DFT results

formula & space group & system & theory & remark & bulk modulus [GPa] & experiment \\
\hline
LuSH & P4/nmm & - & DFT (PBE) & - & 91 & - \\
Ga$_{3}$AlP$_{4}$ & P-4m2 & - & DFT (PBEsol) & - & 85 & - \\
Fe$_{3}$CoB$_{4}$ & Pm & - & PET-OMat-S (machine-learned potential) & - & 263 & - \\
Ag$_{3}$Bi$_{2}$AsSe$_{6}$ & P-3m1 & - & PET-MAD-S 1.6 (machine-learned potential) & - & 60 & - \\
alpha-GeTe & R3m & - & DFT (LDA) & - & 49 & bulk modulus 35 GPa (synchrotron powder XRD in a diamond anvil cell) \\
CsCl-type ScAg & - & - & PET-MAD-S 1.6 (machine-learned potential) & - & 78 & - \\
Sr$_{2}$GaSbO$_{6}$ & P4/mmm & keeping the Ba$_{2}$GaSbO$_{6}$ lattice & DFT (PBE) & - & 98 & - \\
In$_{2}$PN & P-4m2 & - & DFT (PBE) & - & 82 & - \\
AgTl & P4/mmm & - & DFT (r2SCAN) & doubtful: it relaxed to a cell whose proportions differ from the given one's by over 8% & 48 & - \\
NbSiC$_{2}$ & R3m & - & PET-OMat-S (machine-learned potential) & - & 185 & - \\
wurtzite ZnTe & P63mc & - & SevenNet-l3i5 (machine-learned potential) & - & 44 & ZnTe (F-43m): bulk modulus 51 GPa \\
Ga4Al4Sb3As5 & Pm & - & MACE-MPA-0 (machine-learned potential) & - & 60 & - \\
zincblende GaSb & F-43m & - & DFT (LDA) & - & 56 & bulk modulus 56 GPa (polycrystal, 298 K) \\
Pd2V2GeSi3 & Pm & - & PET-OMat-S (machine-learned potential) & - & 142 & - \\
skippenite (Bi2Se2Te) & R-3m & - & rVV10 & - & 38 & - \\
RuIrCuPt & P4mm & - & SevenNet-l3i5 (machine-learned potential) & - & 190 & - \\